Calculated properties

Within r²SCAN, Nb2V3Mo2 (R-3m) is found to have a principal component of the electric field gradient at the niobium site of -1.61 ×10²¹ V/m², a η of the EFG at Nb of 0.87, an abs(CQ) for Nb of 12.4 MHz, a position of the highest-frequency peak in the niobium NQR spectrum of 1.94 MHz, a principal component of the electric field gradient at the molybdenum site of -1.12 ×10²¹ V/m² and a η of the EFG at Mo of 0.46.

tetragonal La2Zn4GaSi3 (P-4m2, #115) was studied in r²SCAN, where its principal component of the electric field gradient at the lanthanum site equals 4.77 ×10²¹ V/m², its η of the EFG at La equals 0.37, its abs(CQ) for La equals 23.8 MHz, its position of the highest-frequency peak in the lanthanum NQR spectrum equals 5.02 MHz, its principal component of the electric field gradient at the gallium site equals -9.74 ×10²¹ V/m² and its η of the EFG at Ga equals 0.00.

monoclinic Pr(HF)(BF4)2F (P2_1/m, #11) was studied in r²SCAN, where its principal component of the electric field gradient at the hydrogen site equals 3.18 ×10²¹ V/m², its η of the EFG at H equals 0.03, its abs(CQ) for H equals 0.220 MHz and its position of the highest-frequency peak in the hydrogen NQR spectrum equals 0.166 MHz.

Within r2SCAN+rVV10, orthorhombic antimony trifluoride (Pnma, #62) is found to have a principal component of the electric field gradient at the antimony site of -34.8 ×10²¹ V/m², a η of the EFG at Sb of 0.02, an abs(CQ) for Sb of 457 MHz and a position of the highest-frequency peak in the antimony NQR spectrum of 137 MHz. Measurements on SbF3 (Ama2) find a field gradient asymmetry of 0.052 (for Sb, at 298 K, by nuclear quadrupole resonance) and a quadrupole coupling of 527.1 MHz (for Sb, for ¹²¹Sb, at 298 K, by nuclear quadrupole resonance).

hexagonal La3RhCu2In3 (P-62m, #189) was studied in r²SCAN, where its principal component of the electric field gradient at the copper site equals 5.99 ×10²¹ V/m², its η of the EFG at Cu equals 0.00, its abs(CQ) for Cu equals 31.9 MHz, its position of the highest-frequency peak in the copper NQR spectrum equals 15.9 MHz, its principal component of the electric field gradient at the indium site equals -4.84 ×10²¹ V/m² and its η of the EFG at In equals 0.67.

Within r²SCAN, tetragonal Mn2Co2RhPtAl2 (P-4m2, #115) is found to have a principal component of the electric field gradient at the aluminum site of 0.18 ×10²¹ V/m², a η of the EFG at Al of 0.93, an abs(CQ) for Al of 0.652 MHz and a position of the highest-frequency peak in the aluminum NQR spectrum of 0.174 MHz.

monoclinic CsLiTlCl3 (P2_1/m, #11) was studied in r2SCAN+rVV10, where its principal component of the electric field gradient at the cesium site equals -5.38 ×10²¹ V/m², its η of the EFG at Cs equals 0.24, its abs(CQ) for Cs equals 0.446 MHz, its position of the highest-frequency peak in the cesium NQR spectrum equals 0.095 MHz, its principal component of the electric field gradient at the lithium site equals 0.075 ×10²¹ V/m² and its η of the EFG at Li equals 0.75.

Within r2SCAN+U, K2CrCl3F (Immm) is found to have a principal component of the electric field gradient at the potassium site of 0.75 ×10²¹ V/m², a η of the EFG at K of 0.14, an abs(CQ) for K of 1.10 MHz, a position of the highest-frequency peak in the potassium NQR spectrum of 0.550 MHz, a principal component of the electric field gradient at the chromium site of 8.57 ×10²¹ V/m² and a η of the EFG at Cr of 0.01.

triclinic C12H12N2Te2 (P-1, #2) was studied in r2SCAN+rVV10, where its principal component of the electric field gradient at the nitrogen site equals -8.60 ×10²¹ V/m², its η of the EFG at N equals 0.13, its abs(CQ) for N equals 4.25 MHz, its position of the highest-frequency peak in the nitrogen NQR spectrum equals 3.33 MHz, its principal component of the electric field gradient at the tellurium site equals -84.6 ×10²¹ V/m² and its η of the EFG at Te equals 0.59.

Within r²SCAN, tetragonal Mg8ZnIn5 (I-4, #82) is found to have a principal component of the electric field gradient at the zinc site of -1.81 ×10²¹ V/m², a η of the EFG at Zn of 0.00, an abs(CQ) for Zn of 5.35 MHz and a position of the highest-frequency peak in the zinc NQR spectrum of 1.60 MHz.

Within r²SCAN, orthorhombic LaYGa3 (Cmcm, #63) is found to have a principal component of the electric field gradient at the lanthanum site of -3.38 ×10²¹ V/m², a η of the EFG at La of 0.87, an abs(CQ) for La of 16.8 MHz, a position of the highest-frequency peak in the lanthanum NQR spectrum of 3.31 MHz, a principal component of the electric field gradient at the yttrium site of -2.23 ×10²¹ V/m² and a η of the EFG at Y of 0.95.

Within r²SCAN, orthorhombic SrAg7Al5 (Imm2, #44) is found to have a principal component of the electric field gradient at the strontium site of 1.16 ×10²¹ V/m², a η of the EFG at Sr of 0.27, an abs(CQ) for Sr of 8.58 MHz and a position of the highest-frequency peak in the strontium NQR spectrum of 1.42 MHz.

Ba2PdPoO6 (Fm-3m) was studied in r²SCAN, where its principal component of the electric field gradient at the barium site equals 0.00 ×10²¹ V/m², its principal component of the electric field gradient at the palladium site equals 0.00 ×10²¹ V/m², its principal component of the electric field gradient at the polonium site equals 0.00 ×10²¹ V/m², its principal component of the electric field gradient at the oxygen site equals 14.6 ×10²¹ V/m², its η of the EFG at O equals 0.00 and its abs(CQ) for O equals 9.04 MHz.

Within r2SCAN+U, orthorhombic CsPu2Cl7 (Cmmm, #65) is found to have a principal component of the electric field gradient at the cesium site of -3.88 ×10²¹ V/m², a η of the EFG at Cs of 0.67, an abs(CQ) for Cs of 0.322 MHz and a position of the highest-frequency peak in the cesium NQR spectrum of 0.066 MHz.

Within r²SCAN, cubic MgZn4Bi (F-43m, #216) is found to have a principal component of the electric field gradient at the magnesium site of 0.00 ×10²¹ V/m², a principal component of the electric field gradient at the zinc site of -2.28 ×10²¹ V/m², a η of the EFG at Zn of 0.00, an abs(CQ) for Zn of 6.72 MHz, a position of the highest-frequency peak in the zinc NQR spectrum of 2.02 MHz and a principal component of the electric field gradient at the bismuth site of 0.00 ×10²¹ V/m².

KAcSiSe4 (P21/m) was studied in r2SCAN+rVV10, where its principal component of the electric field gradient at the potassium site equals 0.74 ×10²¹ V/m², its η of the EFG at K equals 0.70, its abs(CQ) for K equals 1.08 MHz, its position of the highest-frequency peak in the potassium NQR spectrum equals 0.580 MHz, its principal component of the electric field gradient at the actinium site equals -17.5 ×10²¹ V/m² and its η of the EFG at Ac equals 0.71.

monoclinic Ca2TiNbO6 (P2_1/m, #11) was studied in r2SCAN+U, where its principal component of the electric field gradient at the titanium site equals 4.52 ×10²¹ V/m², its η of the EFG at Ti equals 0.46, its abs(CQ) for Ti equals 27.0 MHz, its position of the highest-frequency peak in the titanium NQR spectrum equals 5.66 MHz, its principal component of the electric field gradient at the niobium site equals 7.24 ×10²¹ V/m² and its η of the EFG at Nb equals 0.16.

monoclinic CaPdSi (P2_1/c, #14) was studied in r²SCAN, where its principal component of the electric field gradient at the calcium site equals 1.26 ×10²¹ V/m², its η of the EFG at Ca equals 0.93, its abs(CQ) for Ca equals 1.25 MHz, its position of the highest-frequency peak in the calcium NQR spectrum equals 0.242 MHz, its principal component of the electric field gradient at the silicon site equals 2.79 ×10²¹ V/m² and its η of the EFG at Si equals 0.93.

tetragonal AgMnOTe (P4/nmm, #129) was studied in r²SCAN, where its principal component of the electric field gradient at the oxygen site equals -5.66 ×10²¹ V/m², its η of the EFG at O equals 0.00, its abs(CQ) for O equals 3.51 MHz, its position of the highest-frequency peak in the oxygen NQR spectrum equals 1.05 MHz, its principal component of the electric field gradient at the tellurium site equals -24.4 ×10²¹ V/m² and its η of the EFG at Te equals 0.00.

orthorhombic Y2MnFe2 (Pmmn, #59) was studied in r²SCAN, where its principal component of the electric field gradient at the yttrium site equals -6.59 ×10²¹ V/m², its η of the EFG at Y equals 0.50, its principal component of the electric field gradient at the manganese site equals 3.14 ×10²¹ V/m², its η of the EFG at Mn equals 0.74, its abs(CQ) for Mn equals 25.1 MHz and its position of the highest-frequency peak in the manganese NQR spectrum equals 6.92 MHz.

hexagonal Sc3Ni2IrSn3 (P-62m, #189) was studied in r²SCAN, where its principal component of the electric field gradient at the scandium site equals 0.93 ×10²¹ V/m², its η of the EFG at Sc equals 0.68, its abs(CQ) for Sc equals 4.97 MHz, its position of the highest-frequency peak in the scandium NQR spectrum equals 1.01 MHz, its principal component of the electric field gradient at the nickel site equals 5.31 ×10²¹ V/m² and its η of the EFG at Ni equals 0.00.

GaCrIrO6 (P42nm) was studied in r2SCAN+U, where its principal component of the electric field gradient at the gallium site equals 3.45 ×10²¹ V/m², its η of the EFG at Ga equals 0.25, its abs(CQ) for Ga equals 14.3 MHz, its position of the highest-frequency peak in the gallium NQR spectrum equals 7.22 MHz, its principal component of the electric field gradient at the chromium site equals -2.83 ×10²¹ V/m² and its η of the EFG at Cr equals 0.80.

Within r²SCAN, monoclinic K2Cd2PoO6 (C2/m, #12) is found to have a principal component of the electric field gradient at the polonium site of 6.27 ×10²¹ V/m² and a η of the EFG at Po of 0.40.

Within r²SCAN, tetragonal Mg2NiRh (P4/mmm, #123) is found to have a principal component of the electric field gradient at the magnesium site of 0.15 ×10²¹ V/m², a η of the EFG at Mg of 0.00, an abs(CQ) for Mg of 0.724 MHz, a position of the highest-frequency peak in the magnesium NQR spectrum of 0.217 MHz, a principal component of the electric field gradient at the nickel site of -2.27 ×10²¹ V/m² and a η of the EFG at Ni of 0.00.

monoclinic ScMnZn11 (C2/m, #12) was studied in r²SCAN, where its principal component of the electric field gradient at the scandium site equals -1.70 ×10²¹ V/m², its η of the EFG at Sc equals 0.67, its abs(CQ) for Sc equals 9.06 MHz, its position of the highest-frequency peak in the scandium NQR spectrum equals 1.85 MHz, its principal component of the electric field gradient at the manganese site equals -1.52 ×10²¹ V/m² and its η of the EFG at Mn equals 0.57.

Within r2SCAN+U+rVV10, monoclinic NaLiCo2Cl6 (C2/c, #15) is found to have a principal component of the electric field gradient at the sodium site of 0.185 ×10²¹ V/m², a η of the EFG at Na of 0.59, an abs(CQ) for Na of 0.465 MHz, a position of the highest-frequency peak in the sodium NQR spectrum of 0.245 MHz, a principal component of the electric field gradient at the lithium site of -0.09 ×10²¹ V/m² and a η of the EFG at Li of 0.29.

monoclinic Mg4SiS6 (Cc, #9) was studied in r²SCAN, where its principal component of the electric field gradient at the silicon site equals 0.79 ×10²¹ V/m² and its η of the EFG at Si equals 0.81.

Within r²SCAN, tetragonal CaSc2Ga3 (P4/mmm, #123) is found to have a principal component of the electric field gradient at the calcium site of -1.05 ×10²¹ V/m², a η of the EFG at Ca of 0.00, an abs(CQ) for Ca of 1.03 MHz, a position of the highest-frequency peak in the calcium NQR spectrum of 0.221 MHz, a principal component of the electric field gradient at the scandium site of 1.22 ×10²¹ V/m² and a η of the EFG at Sc of 0.00.

monoclinic C8H7BrO3 (C2/c, #15) was studied in r2SCAN+rVV10, where its principal component of the electric field gradient at the bromine site equals 75.5 ×10²¹ V/m², its η of the EFG at Br equals 0.03, its abs(CQ) for Br equals 564 MHz and its position of the highest-frequency peak in the bromine NQR spectrum equals 282 MHz.

orthorhombic Pd14PtAg (Amm2, #38) was studied in r²SCAN, where its principal component of the electric field gradient at the silver site equals -1.67 ×10²¹ V/m² and its η of the EFG at Ag equals 0.76.

Within r²SCAN, rhombohedral Na4BeP2 (R-3m, #166) is found to have a principal component of the electric field gradient at the beryllium site of -1.30 ×10²¹ V/m², a η of the EFG at Be of 0.00, an abs(CQ) for Be of 1.67 MHz, a position of the highest-frequency peak in the beryllium NQR spectrum of 0.833 MHz, a principal component of the electric field gradient at the phosphorus site of -1.61 ×10²¹ V/m² and a η of the EFG at P of 0.00.

Within r2SCAN+U+rVV10, trigonal KBiVCl6 (P-31c, #163) is found to have a principal component of the electric field gradient at the potassium site of -0.37 ×10²¹ V/m², a η of the EFG at K of 0.00, an abs(CQ) for K of 0.537 MHz, a position of the highest-frequency peak in the potassium NQR spectrum of 0.269 MHz, a principal component of the electric field gradient at the bismuth site of 6.29 ×10²¹ V/m² and a η of the EFG at Bi of 0.00.